## full-Heusler MnCo2Si, biaxially strained by +4.5% in the (110) plane, cell otherwise fixed
HSE06 results
magnetization M: 1.4 μ_B/atom
measured: unstrained MnCo2Si (Fm-3m): saturation moment per atom 1.235 μB (polycrystal, 4.2 K, magnetisation at 70 kOe)

## tetragonal FeNi4Ge3 (No. 123)
rev-vdW-DF2 results
magnetization M: 0.4 μ_B/atom

## L10 CoPt
HSE06 results
remark: doubtful: the cell isn't fully relaxed
magnetization M: 1.3 μ_B/atom
measured: net moment 1.2 μB/atom

## orthorhombic YMoO3 (No. 62)
PBEsol results
remark: not the ground state
magnetization M: 0.1 μ_B/atom

## cubic Ba2FeSbO6 (No. 225)
r2SCAN results
remark: not the ground state
magnetization M: 0.5 μ_B/atom

## monoclinic MoTlOCl4 (No. 5), under biaxial strain of -1.5% in the (100) plane
rVV10 results
magnetization M: 0.1 μ_B/atom

## monoclinic FeIr2Rh2 (No. 8)
PBEsol results
remark: not the ground state
magnetization M: 0.5 μ_B/atom

## trigonal TaMoS3Te (No. 156), under biaxial strain of -2% in the (0001) plane
LDA results
magnetization M: 0.0 μ_B/atom